[Stillinger-Weber (force field)] Hg5ZnS4Te2 (P3m1): volume = 26.5 Å³/atom
[HISS] Ca₆Tl₂O (Fm-3m, No. 225): volume = 27.7 Å³/atom
[HSE06 hybrid DFT] Pd₅GaP (P4/mmm, No. 123): volume = 14.7 Å³/atom
[PET-OMat-S (machine-learned potential)] Sc₈Co₄SnSb₃ (Cm, No. 8): volume = 19.4 Å³/atom
[r2SCAN meta-GGA] stannite Cu2CdSnSe4 (I-42m): volume = 24.6 Å³/atom; vs measured: volume 24.26 Å³/atom (diffraction)
[EAM (force field)] Mo₂Co₃Al (Cmmm, No. 65) (remark: doubtful: it relaxed to a cell whose proportions differ from the given one's by over 8%): volume = 13.7 Å³/atom
[r2SCAN+D3(BJ)] H₃Se₂ (P1, No. 1): volume = 16.4 Å³/atom
[SCAN] GeSi₅ (P-3m1, No. 164): volume = 20.4 Å³/atom
[PET-OMat-S (machine-learned potential)] Pd₄AgAu₂ (C2/c, No. 15): volume = 16.3 Å³/atom
[MACE-MPA-0 (machine-learned potential)] Hf3NbO8 (Cmmm), +2% uniaxial strain along [001]: volume = 10.9 Å³/atom
[r2SCAN meta-GGA] rhombohedral BaBiO3 (R-3), -2% uniaxial strain along [0001]: volume = 16.5 Å³/atom; vs measured: unstrained BaBiO3 (R-3): volume 16.52 Å³/atom (diffraction)
[DFT (PBEsol)] TiNbZn₄ (F-43m, No. 216), biaxially strained by -3% in the (001) plane: volume = 13.9 Å³/atom
[DFT (PBEsol)] Mg₃Cd₂Zn₃O₈ (Cm, No. 8): volume = 12.9 Å³/atom
[mBEEF] MgLa₂CrO₆ (R-3, No. 148): volume = 11.8 Å³/atom
[PET-OMat-S (machine-learned potential)] PbAuBiSe3 (P21/m): volume = 28.9 Å³/atom
[r2SCAN+D3(BJ)-ATM+SOC] Ag₂Se₃ (R-3m, No. 166): volume = 20.5 Å³/atom
[DFT (PBEsol)] ordered NbW₀.₅Mo₀.₅ (Fm-3m, No. 225): volume = 16.4 Å³/atom
[r2SCAN meta-GGA] Zn₆S₃Se₂Te (R3m, No. 160): volume = 22.1 Å³/atom
[DFT (PBEsol)] Sn₇S₂Se₂Te₃ (R-3m, No. 166), biaxially strained by -1.2% in the (0001) plane: volume = 27.1 Å³/atom
[SOGGA] Ga₅Al₂As₃Sb₄ (R3m, No. 160): volume = 25.9 Å³/atom
[MS-PBEl] Cs5CoSeO2 (P4/mmm): volume = 38.7 Å³/atom
[PET-MAD-S 1.6 (machine-learned potential)] Ca2ZrTiN4 (P4mm): volume = 14.7 Å³/atom
[revTPSS] HgO (R3m, No. 160) (remark: doubtful: it relaxed to a cell whose proportions differ from the given one's by over 8%): volume = 17.0 Å³/atom; vs measured: HgO (Imm2): volume 16.13 Å³/atom (diffraction)
[MACE-MPA-0 (machine-learned potential)] Ti₃Mo₂Al (P4/mmm, No. 123), pressurized to 12 GPa: volume = 15.0 Å³/atom